PBE gives Pb3Sn2S2Se3 (R3m) a bulk modulus of 36 GPa.
PET-OMat-S (machine-learned potential) predicts that Al4 As1 P2 Sb1 (Pmm2, #25) has a bulk modulus of 68 GPa.
PBEsol predicts that Ge1 Si3 (P-4m2, #115) has a bulk modulus of 88 GPa.
AM05 predicts that cubic BaNbO$_3$ has a bulk modulus of 182 GPa.
PBE predicts that B2 CoFe (Pm-3m) has a bulk modulus of 191 GPa. Experimentally, it has a bulk modulus of 188 GPa (300 K).
MACE-MPA-0 (machine-learned potential) predicts that Ge2 N2 O1 (Imm2, #44) has a bulk modulus of 75 GPa.
SevenNet-0 (machine-learned potential) gives Co1 Mo2 (I4/mcm, #140) a bulk modulus of 230 GPa.
GFN1-xTB (tight binding) predicts that SnGe (F-43m) has a bulk modulus of 65 GPa.
MACE-MPA-0 (machine-learned potential) predicts that HgZnC2O6 (R-3) has a bulk modulus of 100 GPa.
SevenNet-l3i5 (machine-learned potential) gives CoAl2Ni (Cm) a bulk modulus of 176 GPa.
MACE-MPA-0 (machine-learned potential) gives Hg1 Pt2 Te3 (P-3m1, #164) a bulk modulus of 51 GPa.
PET-OMat-S (machine-learned potential) gives Cr1 N2 Zr1 (P4/mmm, #123) a bulk modulus of 202 GPa.
PET-MAD-S 1.6+D3(BJ) (machine-learned potential) predicts that Al4 As5 Ga1 (Imm2, #44) has a bulk modulus of 70 GPa.
PET-OMat-S (machine-learned potential) gives full-Heusler Co$_2$CrGa a bulk modulus of 201 GPa.
SevenNet-0 (machine-learned potential) predicts that B2 ScCu (Pm-3m) has a bulk modulus of 96 GPa.
PBE+D3(BJ) gives S4 W1 Zr1 (P-3m1, #164) a bulk modulus of 53 GPa.
MACE-MPA-0 (machine-learned potential) predicts that TaNb3C3 (R3m) has a bulk modulus of 281 GPa.
MACE-MPA-0 (machine-learned potential) gives wurtzite BeS a bulk modulus of 114 GPa. Experimentally, BeS (F-43m) has a bulk modulus of 105 GPa.
PBEsol predicts that B1 VC has a bulk modulus of 324 GPa.
PET-OMat-S (machine-learned potential) predicts that Nb1 P8 Ta1 (P4/mmm, #123) has a bulk modulus of 107 GPa.
GFN1-xTB (tight binding) predicts that GaAl4P5 (Imm2) has a bulk modulus of 67 GPa.
MACE-MPA-0 (machine-learned potential) gives Ni3 Zn1 (Pm-3m, #221) (constrained to the Ni$_3$Si lattice) a bulk modulus of 234 GPa.
r2SCAN gives Hg4 S1 Se2 Te1 (P3m1, #156) a bulk modulus of 48 GPa.
PET-MAD-S 1.6 (machine-learned potential) gives Cu2 Hg1 S4 Si1 (I-4, #82) a bulk modulus of 74 GPa.
PET-OMat-S (machine-learned potential) gives Al1 Au1 Ni6 (P4/mmm, #123) a bulk modulus of 183 GPa.
rigid-ion Morse (force field) predicts that alpha-quartz GeO$_2$ (P3$_2$21, #154) has a bulk modulus of 10 GPa. When it is measured, the bulk modulus is 26.5 GPa (quartz structure, isothermal, fitted pressure derivative 16.8, static compression).
PET-OMat-S (machine-learned potential) predicts that Fe1 Mo1 Ni2 (P4/mmm, #123) has a bulk modulus of 204 GPa.
EAM (force field) gives Co2 Ni1 Pt3 (Cmmm, #65) a bulk modulus of 228 GPa.
PBE predicts that Hg2 Pt1 (Fm-3m, #225) has a bulk modulus of 81 GPa.
PET-OMat-S (machine-learned potential) predicts that Nb1 S4 Ti1 (Cmmm, #65) has a bulk modulus of 86 GPa.
MACE-MPA-0 (machine-learned potential) predicts that C5 Mo1 Nb2 V2 (R-3m, #166) has a bulk modulus of 323 GPa.
MACE-MPA-0 (machine-learned potential) gives Cu2 Mg1 O4 Si1 (P-3m1, #164) a bulk modulus of 137 GPa.